α-In2Se3 (R3m): calculated and measured properties

### Band gap
| source | value | notes |
|---|---|---|
| r2SCAN+rVV10 | 1.06 eV | calculated |
| experiment | 1.25 eV | alpha (3R), rhombohedral layered, 300 K, scanning tunnelling spectroscopy |
| experiment | 1.4 eV | alpha, layered rhombohedral (3R), photoluminescence |

### Volume
| source | value | notes |
|---|---|---|
| r2SCAN+rVV10 | 29.67 Å³/atom | calculated |
| experiment | 27.25 Å³/atom | diffraction |

### Formation energy
| source | value | notes |
|---|---|---|
| r2SCAN+rVV10 | -0.65 eV/atom | calculated |
| experiment | -275.8 kJ/mol, or -0.5717 eV/atom | formation enthalpy, recommended value from an assessment of experiments |